First-principles data

[PBE0@PBE] In3Se2S [No. 8], isolated sheet, 1L nanosheet: calculated band gap = 3.07 eV
[PBEsol] GeSi9 [No. 119], neutral vacant Si site (VSi) (site 3 of 5), Ge-rich environment, 50 atoms per supercell (remark: doubtful: a label or description may not fit the structure that was computed): formation enthalpy = 3.17 eV
[PBEsol] Ga2Al2N3P [No. 156]: lattice parameter along the a axis = 3.288 Å, unit-cell parameter c = 10.96 Å
[PBEsol] HfZrTi4N6 [C2/m], (100) surface, 4.6 Å film: vacuum work function = 3.51 eV
[PBEsol] L11 NiCu, (11-20)-oriented surface, d_slab = 5.0 Å: calculated band gap = 0.00 eV
[PBE] RbAuO2 [No. 63] (remark: doubtful: it includes the strain energy of another functional's geometry): formation energy per atom = -0.80 eV/atom
[PET-OMat-S (machine-learned potential)] CuGaS2 [P3m1]: V/N = 19.4 Å^3/atom; vs lab value: CuGaS2 (I-42d): volume 18.72 Å³/atom (diffraction)
[PBE] rubidium niobate [No. 99], neutral Rb interstitial (Rb_{i}), supercell of 30 atoms: calculated widest gap in the density of states around E_F = 2.058 eV, calculated energy gap between occupied and unoccupied states = 0.000 eV
[PBE] H4FeO2Cl2 [No. 12], (110)-oriented surface, d_slab = 17.3 Å: maximum atom-resolved spin moment = 3.570 μB
[r2SCAN] hafnium zirconate [No. 59], (100)-oriented surface, d_slab = 3.6 Å: electron affinity (EA) = 2.23 eV
[PBEsol] Ni3In2Sb2 [No. 12], (001)-oriented surface, d_slab = 9.9 Å: electronic DOS in a window of about ±0.2 eV centered on the Fermi energy = 0.452 states/eV per atom
[LDA] CuSn3O4 [No. 25], isolated sheet, 1L nanosheet: electronic DOS in a window of about ±0.2 eV centered on the Fermi energy = 0.107 states/eV per atom